At the LDA level, a sheet of NbMoS4 (+1% biaxial strain in its plane) shows a calculated band gap of 0.0 eV.
At the GFN1-xTB (tight binding) level, GeSi3 (Imm2) shows a min. optical phonon freq. at Γ (imag. as negative) of 67.88 cm-1.
According to PBE, an isolated sheet of hafnium zirconium tin selenide HfZrSnSe6 has an E_form of -1.0 eV atom⁻¹.
According to HSE03, an isolated sheet of GaInSSe (εxx = +2%, other strain components zero, x ∥ shortest lattice vector) has a calculated smallest valence-to-conduction band gap at the same k-point of 1.945 eV.
According to GW (G0W0@PBE), WSSe (R3m) (-0.75% biaxial strain in the (0001) plane) has a calculated band gap of 1.2 eV. As measured, WSSe (R3m) has an optical gap of 1.77 eV (film, 1 layer, 295 K, micro-photoluminescence peak).
At the SevenNet-l3i5 (machine-learned potential) level, KLiTe (P4/nmm) (+1% biaxial strain in the (001) plane) (remark: without LO-TO splitting) shows a highest-frequency Γ mode without LO–TO splitting of 280 cm-1.
At the r2SCAN+D3(BJ) level, InB3N2P2 (Cm) shows a density of states N(E) averaged over approximately EF ± 0.2 eV of 0.144 states/eV per atom.
At the r2SCAN+D3(BJ)-ATM level, In2AlGaP3As (Cm) shows a V/N of 23 Å³/atom.
At the SevenNet-0 (machine-learned potential) level, PbRu3O8 (Cmmm) shows a min. optical phonon freq. at Γ (imag. as negative) of 75.77 cm-1.
According to SevenNet-l3i5 (machine-learned potential), the magnesium rhodium phosphide MgRhP2 (R3m) (remark: without LO-TO splitting) has a highest-frequency Γ mode without LO–TO splitting of 348 cm-1.
At the PBE level, SnSiGe2 (P-4m2) (+1.2% uniaxial strain along [001]) shows a unit cell dimension a of 4.155 angstrom, a unit-cell edge length c of 11.98 angstrom, a ρ_calc of 4.688 g cm⁻³, a mean NN distance of 2.539 angstrom, a minimum first-shell distance around Sn of 2.641 angstrom and a longest Sn–neighbour distance in the first coordination sphere of 2.652 angstrom.
At the vdW-DF-C09 level, ZrVN2Cl (F222) shows a maximum local spin moment of 1.617 Bohr magnetons.
At the PET-OMAD-S (machine-learned potential) level, Ti3Al5 intermetallic (Pmmm) shows an E_form of -0.4 eV atom⁻¹.
At the PET-MAD-S 1.6+D3(BJ) (machine-learned potential) level, the zirconium sulfide ZrS2 (P-3m1) (remark: without LO-TO splitting) shows a highest-frequency Γ mode without LO–TO splitting of 324 cm-1. When it is measured, the highest zone-centre phonon is 334 cm⁻¹ (1T trigonal, 300 K, micro-Raman spectroscopy).
According to Tersoff (force field), SiGe (Pmma) (+3.6% shear strain between [010] and [100]) (remark: without LO-TO splitting) has a highest-frequency Γ mode without LO–TO splitting of 511 cm-1. Experimentally, Si0.5Ge0.5 (diamond-type random alloy, Fd-3m) has a highest zone-centre phonon of 490 cm⁻¹ (film, 300 K, Raman scattering).
According to PBEsol, YAu2 intermetallic (P6/mmm) (under 3 GPa) has a C33 of 115.0 GPa, a C44 of 27.15 GPa, a Poisson's ratio (Voigt–Reuss–Hill average) of 0.404, a longitudinal wave speed cL in a polycrystal of 3.356 km s⁻¹, a shear sound speed (polycrystalline) of 1.350 km s⁻¹ and a Debye temperature from elastic constants of 167.3 K.